| Compound | Symmetry | Case | Theory | Remark | top zone-centre optical mode [1/cm] | measured |
|---|---|---|---|---|---|---|
| ZrSe2 | #164 | -3% uniaxial strain along [11-20] | PBE+D3(BJ) | without LO-TO splitting | 255 | - |
| Sc5YN6 | #123 | - | PET-OMat-S+D3(BJ) (machine-learned potential) | without LO-TO splitting | 636 | - |
| TaNb3N4 | #12 | - | MACE-MPA-0 (machine-learned potential) | without LO-TO splitting | 568 | - |
| TiNbGeSi3 | #5 | - | SevenNet-0 (machine-learned potential) | without LO-TO splitting | 308 | - |
| CsCl-type RbI | Pm-3m | +2% biaxial strain in the (001) plane, other dimensions held | DFT (r2SCAN) | without LO-TO splitting | 56 | RbI (Fm-3m): highest zone-centre phonon 76 cm⁻¹ (film, far-infrared transmission) |
| GeSiO4 | C2221 | -1% uniaxial strain along [001] | DFT-PBEsol | without LO-TO splitting | 1091 | - |
| L12 Pt3Sn | #221 | -0.75% biaxial strain in the (110) plane | PET-OMAD-S (machine-learned potential) | without LO-TO splitting | 176 | - |
| Sn2Si3Ge5 | #160 | - | SevenNet-l3i5 (machine-learned potential) | without LO-TO splitting | 406 | - |
| Ga4AlP2Sb3 | R3m | - | PET-OMat-S (machine-learned potential) | without LO-TO splitting | 337 | - |
| HgZnTe2 | P3m1 | - | Stillinger-Weber (force field) | without LO-TO splitting | 266 | - |
| rock-salt CsCl | - | at 3 GPa | DFT (r2SCAN) | without LO-TO splitting | 139 | CsCl (Pm-3m): highest zone-centre phonon 101 cm⁻¹ (film, far-infrared transmission) |
| inverse perovskite Sc3InN | - | -1.5% biaxial strain in the (001) plane | DFT-PBE | without LO-TO splitting | 494 | - |
| WMoSSe3 | #8 | +5.4% shear strain between [010] and [100] | PBE+D3(BJ) | without LO-TO splitting | 399 | - |
| CsCl-type CsH | #221 | - | DFT-PBE | without LO-TO splitting | 288 | - |
| NbSe2 | - | freestanding sheet | GFN1-xTB (tight binding) | without LO-TO splitting | 283 | - |
| CoC2N2S2 | - | freestanding sheet, +1.5% uniaxial strain in its plane, at right angles to a shortest lattice vector | DFT-PBE | without LO-TO splitting | 2111 | - |